{"formula": "MnCo2Ni3", "sg": "C2/m", "xc": "GGA-PBEsol", "density of states at the Fermi level [states/eV per atom]": 1.036, "spin polarisation near the Fermi level [%]": -48.11, "largest spin moment on one atom [μB]": 2.932}
{"formula": "In2Ga2Sb3P", "sg": "R3m", "xc": "PBE+D3", "density of states at the Fermi level [states/eV per atom]": 0.112}
{"formula": "ordered Mo0.5W0.5Sb", "sg": "#164", "case": "at the lattice parameters of CrWSb2", "xc": "GGA-PBE", "remark": "doubtful", "density of states at the Fermi level [states/eV per atom]": 0.833}
{"formula": "Pt", "sg": "Fm-3m", "case": "-1.2% biaxial strain in the (111) plane", "xc": "PBE+SOC", "density of states at the Fermi level [states/eV per atom]": 1.555, "mean Fermi velocity [10⁵ m/s]": 4.096}
{"formula": "MoNbS4", "sg": "#187", "case": "ε_biax = +1% in the (0001) plane", "xc": "PBE+D3(BJ)", "density of states at the Fermi level [states/eV per atom]": 0.444, "energy relative to the unstrained cell [meV/atom]": 2.848, "mean in-plane stress, positive in tension [GPa]": 2.506}
{"formula": "HfCl3", "sg": "#148", "xc": "rev-vdW-DF2", "density of states at the Fermi level [states/eV per atom]": 0.761, "energy relative to the P-31m structure [meV/atom]": -0.13}
{"formula": "CdIn", "sg": "R-3m", "xc": "LAK", "density of states at the Fermi level [states/eV per atom]": 0.396, "mean Fermi velocity [10⁵ m/s]": 16.26}
{"formula": "Ta3Co3Ge2Si", "sg": "P-6", "xc": "GGA-PBE", "density of states at the Fermi level [states/eV per atom]": 0.716}
{"formula": "Mn2PBr", "sg": "P3m1", "xc": "optB88-vdW", "density of states at the Fermi level [states/eV per atom]": 0.517, "mean Fermi velocity [10⁵ m/s]": 1.792, "spin polarisation near the Fermi level [%]": -41.13, "largest spin moment on one atom [μB]": 3.609}
{"formula": "ordered Si0.5Ge0.5", "sg": "#194", "case": "under 4 GPa", "xc": "r²SCAN", "density of states at the Fermi level [states/eV per atom]": 0.326, "enthalpy relative to the zinc blende structure [meV/atom]": 367.2}
{"formula": "Ti3NbSi2Ge2", "sg": "#6", "case": "+3% equibiaxial strain in (001), other strain components zero", "xc": "r²SCAN+D3(BJ)", "density of states at the Fermi level [states/eV per atom]": 0.591}
{"formula": "Al", "sg": "Fm-3m", "xc": "TPSS", "density of states at the Fermi level [states/eV per atom]": 0.414, "mean Fermi velocity [10⁵ m/s]": 14.09}
{"formula": "Al6WTi", "sg": "#123", "xc": "r²SCAN", "density of states at the Fermi level [states/eV per atom]": 0.278}
{"formula": "NiIrSi", "sg": "#216", "xc": "r²SCAN", "density of states at the Fermi level [states/eV per atom]": 0.794, "mean Fermi velocity [10⁵ m/s]": 3.728}
{"formula": "MoN", "sg": "#194", "xc": "vdW-DF-cx", "density of states at the Fermi level [states/eV per atom]": 0.364}
{"formula": "PtNi3Ge4", "sg": "Pm", "xc": "vdW-DF-cx", "density of states at the Fermi level [states/eV per atom]": 0.364}
{"formula": "Mo3TiN4", "sg": "#187", "xc": "GGA-PBE", "density of states at the Fermi level [states/eV per atom]": 0.460}
{"formula": "fcc Cu", "case": "uniaxial ε_[111] = +3%, ε_⊥ = 0", "xc": "r²SCAN", "density of states at the Fermi level [states/eV per atom]": 0.288, "mean Fermi velocity [10⁵ m/s]": 11.45, "energy relative to the unstrained cell [meV/atom]": 7.954, "uniaxial stress, positive in tension [GPa]": 7.143}
{"formula": "Co2Ta", "sg": "#227", "xc": "r²SCAN", "density of states at the Fermi level [states/eV per atom]": 0.688, "spin polarisation near the Fermi level [%]": 33.98, "largest spin moment on one atom [μB]": 1.391}
{"formula": "InGaSbAs", "sg": "R3m", "xc": "GGA-PBEsol", "density of states at the Fermi level [states/eV per atom]": 0.105}
{"formula": "ZnFeTe2", "sg": "#160", "xc": "GGA-PBE", "remark": "not the ground state", "density of states at the Fermi level [states/eV per atom]": 1.702, "mean Fermi velocity [10⁵ m/s]": 1.234, "spin polarisation near the Fermi level [%]": -82.86, "largest spin moment on one atom [μB]": 3.094}
{"formula": "GeSb", "sg": "#194", "xc": "LDA", "density of states at the Fermi level [states/eV per atom]": 0.414, "mean Fermi velocity [10⁵ m/s]": 8.754}
{"formula": "silver subfluoride (Ag2F)", "xc": "LDA", "density of states at the Fermi level [states/eV per atom]": 0.131}
{"formula": "CoSi", "sg": "#194", "xc": "r²SCAN", "density of states at the Fermi level [states/eV per atom]": 0.819, "mean Fermi velocity [10⁵ m/s]": 3.611}
{"formula": "Hg3S2Se", "sg": "P-3m1", "case": "on the lattice of Pb3S2Se", "xc": "r²SCAN+rVV10", "remark": "doubtful", "density of states at the Fermi level [states/eV per atom]": 0.562}
{"formula": "Pr3BePSe4", "sg": "#215", "case": "under 3 GPa", "xc": "GGA-PBEsol", "density of states at the Fermi level [states/eV per atom]": 2.897, "spin polarisation near the Fermi level [%]": 100, "largest spin moment on one atom [μB]": 1.928}
{"formula": "La2TiBiO6", "sg": "P4/mmm", "case": "at 5 GPa", "xc": "GGA-PBEsol", "density of states at the Fermi level [states/eV per atom]": 0.541}
{"formula": "awaruite (FeNi3)", "case": "ε_biax = -4.5% in the (001) plane", "xc": "LDA", "density of states at the Fermi level [states/eV per atom]": 0.786, "mean Fermi velocity [10⁵ m/s]": 3.024, "spin polarisation near the Fermi level [%]": -59.73, "largest spin moment on one atom [μB]": 2.752, "experiment": "unstrained FeNi3 (Pm-3m): ordered moment = 2.97 μB (for Fe, neutron diffraction)"}
{"formula": "B1 HfN", "xc": "GGA-PBE", "density of states at the Fermi level [states/eV per atom]": 0.315, "mean Fermi velocity [10⁵ m/s]": 10.64}
{"formula": "GeO2", "sg": "Fm-3m", "xc": "r²SCAN", "density of states at the Fermi level [states/eV per atom]": 0.010}
{"formula": "Nb2GeC", "sg": "P3m1", "xc": "PBE+SOC", "density of states at the Fermi level [states/eV per atom]": 0.752, "mean Fermi velocity [10⁵ m/s]": 2.686}
{"formula": "NbSiGeC", "sg": "R3m", "xc": "GGA-PBE", "density of states at the Fermi level [states/eV per atom]": 0.582, "mean Fermi velocity [10⁵ m/s]": 4.486}